electron-induced breakup of a free Sc(SH) molecule into atomic scandium, the SH⁺ cation and 2 outgoing electrons by ωB97M-V//ωB97X-D3(BJ) (remark: not checked against measurements; a ground state's spin is unsure; spin-contaminated) -> minimum energy thermochemically required for the reaction at 0 K 13.59 eV
O3 adsorbed on a free monolayer of MoS2, coverage 0.72 per nm², intact by ωB97M-V//r2SCAN+rVV10 (remark: not checked against measurements; at best metastable, as a reacted form is lower in r2SCAN+rVV10) -> adsorption energy E_ads (negative = exothermic) -0.18 eV
amorphous InGaZnO4 (cooled at 270 K/ps), Zn atom (bonded to 5 O; to 4 O without the defect; 2.45 Å from the defect) at interstitial H (charge -1; as a hydroxyl; nearest metals Zn at 2.4 Å, Zn at 2.4 Å, In at 2.5 Å, Ga at 2.6 Å and In at 2.6 Å) by DFT-r2SCAN (remark: such values missed their lab check; a learned potential made the glass; metals trap two of the electrons, and in HSE06 such forms are almost never as stable as charge +1) -> C_Q (e²qQ/h) of ⁶⁷Zn -17.0 MHz, η (EFG) 0.66
amorphous HfO2 with a surface OH density of 6.7 nm⁻², surface Hf atom (bonded to 6 O, and to O of the adsorbate; 3.2 Å below the adsorbate-free surface's top heavy atom) beside intact adsorbed SiMe3(OEt), coverage 0.84 × 10¹⁴ cm⁻² by r2SCAN ΔSCF on r2SCAN+rVV10 geometries (remark: its lab check passed, but had no case like this; one small patch, and a learned potential made the glass; less sure for a transition metal in a compound) -> Hf 4f7/2 core-level shift with respect to the substrate line 0.33 eV, initial-state Hf 4f7/2 chemical shift referenced to the substrate signal 0.26 eV, Hf 4f7/2 core-level shift from the substrate line (final-state part only) 0.07 eV
amorphous-phase SiO2, reaction Si-O + CH3OH → Si-OCH3 + H-O of one molecule with one Si-O bond, at a representative 1.63 Å Si–O bond, attacked Si coordinated by 4 O, leaving O by 2 Si, Si–O–Si angle 126°, before adsorption of the molecule by r2SCAN+rVV10 (remark: a learned potential made the glass) -> partial charge of the attacked silicon from Bader analysis 3.26 e, partial charge (Bader) on the leaving O -1.63 e
Σ29 (520)[001] symmetric tilt grain boundary in fluorite CoSi2 by DFT-r2SCAN (remark: not checked against measurements) -> γGB 1.28 J m⁻², areal excess volume 0.24 Å
O(2×2)/Ru(0001) surface with hcp-site O at 1/4 ML coverage, surface Ru atom (bonded to 9 Ru, and to O of the adsorbate; 1.2 Å below the adsorbate-free surface's top heavy atom; one of 2 alike) beside reacted MoO2Cl2 (split into ClMoO2 (on O and Ru) and Cl (on Ru)), coverage 0.99 × 10¹⁴ cm⁻² by r2SCAN on r2SCAN+rVV10 geometries (remark: other products may be lower) -> Bader atomic charge q(Ru) in the electronic ground state 0.14 e, Bader charge of Ru with the core hole (hole charge included) -0.16 e
hydroxylated α-Al2O3(0001), with 15.3 bridging OH per nm², reaction O-AlMe(OiPr)* + H2O → O-Al(OH)(OiPr)* + CH4 (co-reactant's ligand exchange; following O-H* + AlMe2(OiPr) → O-AlMe(OiPr)* + CH4; the grafted Al is bonded to one O and one OH of the surface), 1.37 nm² cell by ωB97M-V//r2SCAN+rVV10 (remark: r2SCAN+rVV10 missed its lab check on barriers) -> Ea (relative to the adsorbed state) 0.85 eV, apparent barrier referenced to separated reactants 0.07 eV, Ea,rev (from adsorbed products) 1.81 eV
scission of CH3NH* into CH3N* and H* on the (011) face of PtSi terminated by Si (axes b < a < c) by optB88-vdW//rev-vdW-DF2 (remark: the same calculation in rev-vdW-DF2 missed its lab check) -> forward activation barrier from the adsorbed reactant 1.82 eV
Pt8In2As [P4/mmm] by DFT-r2SCAN -> a-axis lattice constant 4.007 Å, c-axis lattice parameter 11.191 Å; vs lab value: a = 3.987, c = 11.113 Å (powder diffraction)
CH3I on the mixed aluminum/cobalt-terminated CoAl (110) surface by rev-vdW-DF2 (remark: this method missed its lab check) -> E_ads (negative if bound) -1.02 eV, E_form (ref. CH4(g), HI(g), H2(g)) -0.37 eV
zinc-blende boron phosphide [F-43m], point defect La_B, neutral charge state, relaxed off-site La, defect density 1e20 cm^-3 by r2SCAN + T-matrix and Boltzmann transport (remark: this method missed its lab check; rough, as an atom is too loosely held to be harmonic) -> average inverse relaxation time for phonon-defect scattering at 1.5 THz (mass term only) 0.75 ns⁻¹, average inverse relaxation time for phonon-defect scattering at 2 THz (mass term only) 3.0 ns⁻¹, average inverse relaxation time for phonon-defect scattering at 3 THz (mass term only) 37 ns⁻¹, average inverse relaxation time for phonon-defect scattering at 4 THz (mass term only) 570 ns⁻¹, average inverse relaxation time for phonon-defect scattering at 6 THz (mass term only) 100 ns⁻¹, average inverse relaxation time for phonon-defect scattering at 8 THz (mass term only) 73 ns⁻¹
clean (110) facet of Mo, reaction [CH3S]* + MoO2Cl2 → Cl* + [CH3S]MoO2Cl at a full inhibitor layer of methanethiol (bound by MeSH → CH3S* + ½ H2; 7.8 per nm²), simulation cell cross-section 1.54 nm² by r2SCAN+rVV10 (remark: not checked against measurements; an unconfirmed saddle; the adsorbed precursor is ionized, so this holds only at about one per cell) -> activation energy Ea referenced to the adsorbed state 1.93 eV
bare Ru(0001) versus amorphous Si3N4 with 4.3 NH2 and 4.3 NH per nm², initial uptake of bis(2,4-dimethylpentadienyl)ruthenium after the inhibitor (dimethylamino)trimethylsilane (100 Pa; a full layer wherever it stays), precursor at 10 Pa by transition-state theory on rev-vdW-DF2//r2SCAN+rVV10 (no better than guessing on published processes) (remark: this method missed its lab check on sticking probabilities; first steps on ideal surfaces, not a film's selectivity; one patch of a glass that a learned potential made; the slab has a lower form; this approach missed its lab check on selectivity; uptake on Ru(0001) may be too high) -> log10 uptake rate on Ru(0001) minus log10 uptake rate on Si3N4 at 150 °C -2.6, log10 uptake rate on Ru(0001) minus log10 uptake rate on Si3N4 at 250 °C -3.6, log10 uptake rate on Ru(0001) minus log10 uptake rate on Si3N4 at 350 °C -3.5
4H-SiC [P63mc], Hf migration by the interstitial mechanism, path: the lowest for long-range travel within one plane, charge +4 by DFT-r2SCAN (remark: a rival form or path lies close; not checked against measurements) -> lowest principal value of the elastic dipole difference, saddle point minus orientation-averaged ground state (positive = expansive) -21.4 eV, ΔP2 (ΔP1 ≤ ΔP2 ≤ ΔP3), principal values of the saddle-point elastic dipole minus the orientation-averaged ground-state dipole, positive = expansive -9.1 eV, largest principal value of the saddle-point elastic dipole tensor relative to the orientationally averaged ground-state dipole tensor (positive for lattice expansion) 37.1 eV
[Pb(NH3)4(H2O)]²⁺ complex in water, roughly square pyramidal, singlet by B3LYP-D4/C-PCM with no outer waters -> shortest bond length from Pb to ammonia 2.477 Å, longest bond length from Pb to ammonia 2.674 Å, Pb–OH₂ distance 2.886 Å
NH2O⁻-mediated Si–O bond scission in the SiO2 model cluster Si(OSiH3)2(OH)-OSiH3 in water, 3 added explicit waters, c(etchant) = 1 mol/L, along the associative path by ωB97M-V/SMD//B3LYP-D4 (remark: this method missed its lab check) -> Gibbs free energy change for forming the third intermediate (adduct) from the isolated reactants at 25 °C -12.0 kJ mol⁻¹, relative Gibbs energy of TS4 (Si-O bond breaking, 25 °C, separated reactants set to zero) 24.8 kJ mol⁻¹, G_rel of the product complex (25 °C, reference: infinitely separated reactants) -13.7 kJ mol⁻¹
clean (110) facet of W, reaction MoO2Cl2 → MoO2Cl2* (between the inhibitors) at a full inhibitor layer of pyridine (bound by pyridine → C5H4N* + ½ H2; 4.7 per nm²), 1.48 nm² supercell, gas pressure 10 Pa by transition-state theory on optB88-vdW//r2SCAN+rVV10 (remark: not checked against measurements; from a constrained structure, not a true saddle; the adsorbed precursor is ionized, so this holds only at about one per cell; the inhibitors move aside, over an unknown barrier; the product can fall back, so it assumes a further step that takes 1 s; the top may be a constrained point on the way into the layer; with estimated vibrations) -> log₁₀ of the net reaction rate per surface site (s⁻¹) at 250 °C, side reactions ignored -6.2, log₁₀ of the net reaction rate per surface site (s⁻¹) at 400 °C, side reactions ignored -8.0, log₁₀ of the net reaction rate per surface site (s⁻¹) at 550 °C, side reactions ignored -9.1
ordered Hf0.5Zr0.5O2 [Pc], point defect V_Hf, polar orthorhombic phase, Hf and Zr in alternate (001) planes, charge -3, spin 1/2, about C1 symmetry, nucleus: Zr with 7 O at 2.00 to 2.31 Å, 2.14 Å from the atom with the most spin by r2SCAN on HSE06 geometries (remark: this charge is never the stable one; the isotropic part lacks core polarization; in a test radical the isotropic part was over 25% off the all-electron value) -> b(⁹¹Zr) (axial hf coupling, A∥ = a + 2b) -0.85 MHz
clean TiN(100) surface, reaction Ru(tmm)(CO)3 → Ru(tmm)(CO)2* + CO* (Ru(tmm)(CO)3 = tricarbonyl(trimethylenemethane)ruthenium) at a full inhibitor layer of acetylacetone (enol) (bound by Hacac → C5H7O2* + ½ H2; 3.4 per nm²), 1.78 nm² supercell, gas pressure 10 Pa by transition-state theory on rev-vdW-DF2//r2SCAN+rVV10 (remark: not checked against measurements; from a constrained structure, not a true saddle; with estimated vibrations) -> log10 of the reaction probability per impingement at T = 250 °C -37.2
non-crystalline In-Ga oxide of metal composition In:Ga = 2:1, O atom (bonded to 3 In and 1 Ga at 2.00 to 2.27 Å), no defects, quench #2 by DFT-r2SCAN (remark: such values missed their lab check; a learned potential made the glass) -> C_Q(¹⁷O) -1.92 MHz, η (EFG) 0.54
diamond cubic silicon, vacancy-assisted diffusion of substitutional Ga on Si sites, path: the lowest for long-range travel, charge 0 by DFT-r2SCAN (remark: this method missed its lab check) -> lowest principal value of the elastic dipole difference, saddle point minus orientation-averaged ground state (positive = expansive) -16.9 eV, ΔP2 (ΔP1 ≤ ΔP2 ≤ ΔP3), principal values of the saddle-point elastic dipole minus the orientation-averaged ground-state dipole, positive = expansive -8.0 eV, largest principal value of the saddle-point elastic dipole tensor relative to the orientationally averaged ground-state dipole tensor (positive for lattice expansion) 1.9 eV
β-Si3N4(0001) with 6.0 OH and 6.0 NH per nm², carrying the product of O-H* + MoO2Br2 → O-MoO2Br* + HBr, H2 adsorbed, 1.50 nm² cell by transition-state theory on r2SCAN+rVV10 (remark: not checked against measurements; the reference surface relaxed to a lower form; the slab has a lower form) -> log10 of the molecular desorption rate constant in s⁻¹ at 450 °C 13.1
gaseous InBr3(PMe3), name: tribromo(trimethylphosphine)indium by binary-encounter-Bethe (BEB) theory on Hartree-Fock orbitals with an ωB97M-V threshold (remark: not checked against measurements) -> maximum of the total ionization cross section σ_ion(E) for electron collisions 26.7 Å², peak position of the electron-impact ionization cross section 68 eV